| formula | space group | case | theory | remark | ionisation energy [eV] | observed |
|---|---|---|---|---|---|---|
| monoclinic ordered Hf₀.₅Zr₀.₅Se₂ | P2₁/m, monoclinic | sheet, 1L | PBE+D3(BJ) | - | 5.5 | - |
| HfSiC2 | R3m | (11-20) surface, 9.8 Å film | PBEsol | - | 3.8 | - |
| tetragonal InRbTe₂ | I4/mcm, tetragonal | (101) surface plane, 5.6 Å slab | HSE06@PBE | - | 4.9 | - |
| trigonal SnLi₂N₂ | P3̄m1, trigonal | (101̄1) surface plane, 10.1 Å slab | revTPSS | - | 3.8 | - |
| Al₂GaAs₃ | - | (100) film, thickness ≈ 10 Å, indexed as {110} in the underlying cubic cell, Sb substituted for the outermost As | PBEsol | - | 4.7 | - |
| PbSb2O6-type calcium metaantimonate | P3̄1m, trigonal | (112̄0) surface plane, 10.6 Å slab | HSE06 | - | 8.4 | - |
| rhombohedral AlGaO₃ | R3̄, rhombohedral | (0001) surface plane, 8.8 Å slab | PBEsol | - | 6.7 | - |
| stishovite (silica) | - | (001) surface plane, 5.4 Å slab | PBE | - | 7.9 | SiO2 (amorphous): ionisation energy 9.4 eV |
| orthorhombic ordered Ge₀.₅Si₀.₅O₂ | Cmmm, orthorhombic | (100) surface plane, 15.3 Å slab | PBEsol+D3(BJ) | - | 7.9 | - |
| M'-yttrium tantalate | - | (010) surface plane, 5.5 Å slab | PBE | - | 7.6 | - |
| hexagonal WS₂ (tungsten disulfide) | P6₃/mmc, hexagonal | sheet, thickness of 2 layers | PBE+D3(BJ) | - | 5.3 | WS2 (R3m): ionisation energy 5.74 eV (film, 1 layer) |
| ZnSnO3 | C2/m | (001) surface, 12.0 Å film | HSE06@PBE | - | 9.0 | - |
| monoclinic gallium oxide | - | (100) surface plane, 6.1 Å slab | PBEsol | - | 7.1 | - |
| WSe₂ (tungsten diselenide) | - | neutral selenium vacancy in a sheet, 36-atom host supercell | WC | - | 5.3 | - |
| monoclinic indium monoselenide | - | sheet, thickness of 2 layers | PBE+D3(BJ) | - | 5.5 | - |
| BiSb₃S₃Te₃ | - | neutral sulfur vacancy (next to 2 Bi and 1 Sb) in a sheet, 20-atom host supercell | WC | doubtful | 4.9 | - |